Compound  Space group  Case  Method  Result  experimental value
Ag₄Pt₂GaSi (silver platinum gallium silicide)  P-6m2  on the lattice of Mg4Pt2GaSi  HISS  calculated VBM–CBM gap 0.0 eV  -
Y₂Cu₂In intermetallic  Immm  on the lattice of Y2Ir2In  HSE06  near-Fermi-level density of states (DOS, window half-width ≈ 0.2 eV) 0.580 states/eV per atom  -
K₂YBiS₄ (potassium yttrium bismuth sulfide)  P2/m  +2.25% uniaxial strain along [100], other dimensions held  GW (G0W0@r²SCAN)  calculated VBM–CBM gap 3.3 eV  -
Sc3ZnO  P63/m  -  HISS  calculated VBM–CBM gap 0.0 eV  -
SrInClBr₂  P2₁/m  -  r²SCAN  mean atomic volume 35 Å³ per atom  -
CrSn2  I4/mmm  -  PBEsol  mean atomic volume 18 Å³ per atom  CrSn2 (Fddd): volume = 19.60 Å³/atom (diffraction)
Co3Ir3Ni2Si4  I-42m  -  PBEsol  isotropic aggregate VP 5.436 km s⁻¹; isotropic aggregate VS 2.528 km s⁻¹; Debye temperature ΘD from the average sound velocity 360.2 K  -
Sc₃RhZn₂ intermetallic  P4/mmm  on the lattice of Y3RhZn2  HSE06  calculated VBM–CBM gap 0.0 eV  -